Calculated properties

Al substituting for B (site 1 of 6) in B8N3P4As in Pmm2 (1 in 32) was studied in LDA (remark: doubtful: it includes the strain energy of another functional's geometry), where its substitution energy E_sub equals 0.33 eV. KMgSbBr6 in P312, no. 149 was studied in PBEsol (remark: doubtful), where its hole conductivity effective mass (directional harmonic mean) equals 5.909 m_e. A neutral Zn-on-Al antisite (13-fold site) in FeZn2Al6 in P-62m (27-atom cell, from the pure elements) was studied in r²SCAN, where its ΔE_f equals 0.26 eV. Within r2SCAN+SOC, phosphorus substituting for selenium (PSe) in Y3Sb2Se in P-3m1, no. 164 (1/4 substitution) is found to have a D(E) averaged from about 0.4 eV below to about 0.4 eV above E_F of 0.258 states/eV per atom. Within PBEsol, Mg3HgTe2Se2 in Cmm2, no. 35 is found to have a CBM effective mass of 0.12 m_e. Gallium substituting for aluminum (GaAl) (site 6 of 7) in MoAl4 in Cm, no. 8 (1/24 substitution) was studied in r²SCAN, where its substitution energy E_sub equals 0.04 eV. Within MACE-MPA-0 (machine-learned potential), Ti5CuNi2 in I4/mmm, no. 139 is found to have a Hill shear modulus of 38.81 GPa, a Hill-averaged Young's modulus of 105.8 GPa, a highest phonon frequency at q = 0 for the cell used in the calculation of 258.3 cm-1, a polycrystalline Poisson's ratio ν (Hill average) of 0.363, a longitudinal acoustic velocity (polycrystalline average) of 5.458 km/s and an aggregate shear-wave velocity V_S of 2.529 km/s. Within optB88-vdW, sulfur substituting for selenium (SSe) (next to 3 Cu and 1 Ge) in orthorhombic Cu2GeSe3 (1/15 substitution) is found to have a D(E) averaged from about 0.4 eV below to about 0.4 eV above E_F of 0.201 states/eV per atom. Within rMS-RPBEl, Hf2Ti3CN4 in I4mm is found to have a theoretical band gap E_g of 0.00 eV. IrCo4Pt in P-3m1 was studied in PBEsol (remark: without LO-TO splitting), where its highest Γ-point phonon frequency equals 300 cm-1. SrCu2Sn (11-20) in R-3m, no. 166 (film 6.7 angstroms in thickness) was studied in r²SCAN, where its E_surf equals 0.92 J/m2. Within PBEsol, neutral gold on the indium site (AuIn) (site 1 of 2) in Au15AgIn4 in P4/mmm, no. 123 (40-atom supercell) is found to have a D(E) averaged from about 0.4 eV below to about 0.4 eV above E_F of 0.317 states/eV per atom. YbPd2Si (010) in Pnma, no. 62 (film 3.4 angstroms in thickness) was studied in PBEsol (remark: doubtful), where its D(E) averaged from about 0.2 eV below to about 0.2 eV above E_F equals 4.055 states/eV per atom. A neutral tellurium vacancy (VTe) (site 1 of 3) in Pb6S2SeTe3 in C2, no. 5 (36 atoms per supercell, pure elements as reference) was studied in r2SCAN+rVV10 (remark: doubtful: it includes the strain energy of another functional's geometry), where its ΔE_f equals 2.39 eV. Within TM, neutral gallium on the indium site (GaIn) (site 5 of 5) in In5Ga2As7 in P1, no. 1 (28 atoms per supercell, pure elements as reference) (remark: doubtful: it includes the strain energy of another functional's geometry) is found to have a ΔE_f of -0.14 eV. RaBiO2I (100) in Cmcm, no. 63 (film 9.2 angstroms in thickness) was studied in HSE06, where its theoretical minimum direct energy gap equals 1.684 eV. Iron substituting for selenium (FeSe) (site 1 of 2) in ε-InSe (x_Fe = 6.25%) was studied in r2SCAN0, where its theoretical largest eigenvalue gap in the neighborhood of the Fermi level equals 0.713 eV, its theoretical energy gap between occupied and unoccupied states equals 0.000 eV, its total spin moment per cell equals 4 μB and its maximum local spin moment equals 3.456 μB. Measurements on undoped InSe (P-6m2) find a band gap of 1.31 eV (4 K, near-band-edge photoluminescence peak). Gold substituting for indium (AuIn) (4-fold site) in Ba2Mg4In3Ga in C222, no. 21 (1/9 substitution) was studied in PBEsol, where its D(E) averaged from about 0.4 eV below to about 0.4 eV above E_F equals 0.594 states/eV per atom. MgZrRuRh (110) in F-43m, no. 216 (film 4.5 angstroms in thickness) was studied in HSE03, where its work function φ equals 4.16 eV. Within r2SCAN+rVV10, platinum substituting for tantalum (PtTa) in 1T-TaS2 (1/9 substitution) is found to have a D(E) averaged from about 0.4 eV below to about 0.4 eV above E_F of 0.437 states/eV per atom. Germanium substituting for tin (GeSn) in La4SnSb2 in I-42d, no. 122 (1/4 substitution) was studied in TASK, where its D(E) averaged from about 0.4 eV below to about 0.4 eV above E_F equals 0.821 states/eV per atom. BaSrLaFeO6 in F-43m, no. 216 was studied in PBEsol+SOC (remark: not the ground state), where its net spin moment equals 0.30 μ_B/atom. Germanium substituting for gallium (GeGa) in La3Ga4Cl in I4/mcm, no. 140 (1/16 substitution) was studied in AM05 (remark: doubtful: it includes the strain energy of another functional's geometry), where its substitution energy E_sub equals -0.23 eV. Within r2SCAN+D3(BJ), Bi2InO4F (010) in C2/m, no. 12 (film 3.4 angstroms in thickness) is found to have a theoretical minimum direct energy gap of 3.959 eV.